At the DD-RSH-CAM with spin-orbit coupling level, Ga(NO2)(NO3)4 (I-4) shows a calculated band gap E_g of 7.94 eV.

According to DFT-HSE06, BaSn2P2 (R-3m) has a calculated band gap E_g of 0.17 eV.

According to DFT-HSE06, Ba8Bi15SbO48 (P312) has a calculated band gap E_g of 2.83 eV.

At the r2SCANh level, Ca12Bi7Ge12AsO48 (R-3) shows a calculated band gap E_g of 3.85 eV.

According to DD-r2SCANH with spin-orbit coupling, wolframite-type indium orthoniobate has a calculated band gap E_g of 5.55 eV.

At the r2SCAN+rVV10 level, nickel(II) hexachlorostannate(IV) (P-31c) shows a calculated band gap E_g of 2.78 eV.

In experiments on NaSnP (P63mc), the band gap is 0.95 eV (powder, diffuse reflectance). At the HSE06+D3 level, NaSnP (P63mc) shows a calculated band gap E_g of 1.06 eV.

At the r2SCANh level, SrPb7Zr4Ti4O24 (Fmm2) shows a calculated band gap E_g of 3.34 eV.